DFT results

## Ga4PAs2Sb (Pm)
DFT (LDA) results
remark: doubtful: it includes the strain energy of another functional's geometry
E_form: -0.25 eV/atom

## NiPt (R3̄m, No. 166)
DFT-PBEsol results
E_form: -0.04 eV/atom
measured: NiPt (P4/mmm): formation enthalpy -19 kJ/mol, or -0.096 eV/atom (298 K, calorimetry)

## Cd₃BN₃ (P4/mmm, No. 123)
DFT-r2SCAN results
E_form: 0.06 eV/atom

## ordered CdS₀.₂₅Se₀.₅Te₀.₂₅ (Pm, No. 6)
DFT-PBEsol results
E_form: -0.52 eV/atom

## ordered PtGe₀.₂₅Si₀.₇₅ (Pm, No. 6)
DFT (LDA) results
E_form: -0.64 eV/atom

## HfSi₃C₂Ge₂ (Pm, No. 6)
DFT-r2SCAN results
E_form: 0.06 eV/atom

## BiI (P63/mmc)
vdW-DF-cx results
remark: doubtful: it includes the strain energy of another functional's geometry
E_form: 0.25 eV/atom
measured: BiI (C2/m): formation enthalpy -13.33 kcal/mol (298 K)

## ordered AlAs₀.₅Sb₀.₅ (R3m, No. 160)
PBE+D3(BJ) results
E_form: -0.21 eV/atom

## Ga2NCl (P3m1)
DFT-r2SCAN results
remark: doubtful: it includes the strain energy of another functional's geometry
E_form: -0.37 eV/atom

## HfWSe₈ (P422, No. 89)
MACE-MPA-0 (machine-learned potential) results
E_form: -0.48 eV/atom

## ZnF₂ (Fm3̄m, No. 225)
DFT-r2SCAN results
E_form: -2.47 eV/atom
measured: ZnF2 (P42/mnm): formation enthalpy -764.4 kJ/mol (298 K, fluorine bomb calorimetry)

## PtCuTe₂ (P4/mmm, No. 123)
DFT-r2SCAN results
remark: doubtful: it includes the strain energy of another functional's geometry
E_form: -0.08 eV/atom

## AlCu (P6̄m2, No. 187)
PET-OMat-S (machine-learned potential) results
E_form: -0.15 eV/atom
measured: AlCu (η2, C2/m): formation enthalpy -39.9 kJ/mol

## CoIrAl₂ (Pmma, No. 51)
DFT-PBEsol results
E_form: -0.59 eV/atom

## HgAu₂N (P4/mmm, No. 123)
DFT (LDA) results
remark: doubtful: it includes the strain energy of another functional's geometry
E_form: 0.86 eV/atom

## Ba2AsVO6 (Amm2)
DFT-PBEsol results
E_form: -2.32 eV/atom

## Ge₃N₂O₃ (Cmc2₁, No. 36)
DFT-r2SCAN results
E_form: -0.92 eV/atom

## HfSc3N4 (Pm-3m)
DFT-r2SCAN results
E_form: -2.19 eV/atom

## Ti4FePb2 (I4/mcm)
DFT-PBE results
E_form: -0.15 eV/atom

## Hf₂TiC₃ (I4/mmm, No. 139)
DFT-r2SCAN results
remark: doubtful: it includes the strain energy of another functional's geometry
E_form: -1.08 eV/atom

## ReTe₂ (R3m, No. 160)
RPBE results
remark: doubtful: it includes the strain energy of another functional's geometry
E_form: 0.20 eV/atom

## CdPbS₂ (P4/mmm, No. 123)
DFT-PBE results
E_form: -0.46 eV/atom

## HfTi₂NbN₄ (P2/m, No. 10)
DFT-r2SCAN results
remark: doubtful: it includes the strain energy of another functional's geometry
E_form: -1.77 eV/atom

## PbSrSn2O6 (P4/mmm)
DFT-PBE results
E_form: -1.76 eV/atom